DFT results

Q: What does DFT (PBEsol) give for the (110) surface of Ru2FeSn (Fm-3m) (6.5 Å film)?
A: The magnetic moment is 0.88 μB per atom.

Task: estimate the HSE06@PBE result for BiSI (Pnma, orthorhombic).
Answer: theoretical Eg^dir 2.628 eV
In experiments on it, the smallest direct gap is 1.63 eV (room-temperature photoluminescence peak).

Q: What does HSE03 give for the (001) SnSiO4 surface (P-421m, tetragonal) (11.9 Å thick)?
A: The conduction band minimum below the vacuum level is 4.83 eV.

Q: What does revPBE give for a neutral vacancy on the gallium sublattice (V_{Ga}) in CuAu-I-type Ga2SbAs (32-atom supercell, elemental reference states) (remark: doubtful: it includes the strain energy of another functional's geometry)?
A: The formation enthalpy is 2.19 eV.

Task: estimate the PBEsol+SOC result for the (100) surface of LaIrSi3 (I4mm) (8.6 Å film).
Answer: density of states N(E) averaged over approximately EF ± 0.2 eV 0.465 states/eV per atom

Q: What does optB88-vdW give for a 2D sheet of C (Fmmm, orthorhombic) (3-layer-thick film)?
A: The theoretical band gap is 0.00 eV.
Experimentally, C (graphene, P6/mmm) has a band gap of 0.26 eV (monolayer, film, epitaxial graphene on SiC, substrate-induced gap).

Task: estimate the rev-vdW-DF2 result for a (100) slab of ZnO (~11 Å thick).
Answer: conduction band minimum below the vacuum level 4.87 eV

Task: estimate the DFT (r2SCAN) result for a neutral vacancy on the carbon sublattice (V_{C}) in NaCl-type HfC (cell size N_atoms = 32).
Answer: average nearest-neighbor outward relaxation at the defect site 0.081 angstrom and max. displacement of host atoms 0.081 angstrom

Q: What does DFT (r2SCAN) give for Hg2STe (P63mc)?
A: The theoretical energy separation between the highest filled and lowest empty states is 0.000 eV.

Task: estimate the r2SCAN+rVV10 result for the (110) chalcopyrite MgSiAs2 surface (4.2 Å thick).
Answer: conduction band minimum below the vacuum level 4.23 eV

Q: What does PBE0@PBE give for a 2D sheet of In6Se5S (Cm, monoclinic) (1L nanosheet) (remark: doubtful)?
A: The ionisation energy is 6.91 eV.

Task: estimate the DFT (PBE) result for a neutral hydrogen interstitial defect (H_{i}) in stishovite (SiO2) (P42/mnm, tetragonal) (cell size N_atoms = 48).
Answer: max. displacement of host atoms 0.177 angstrom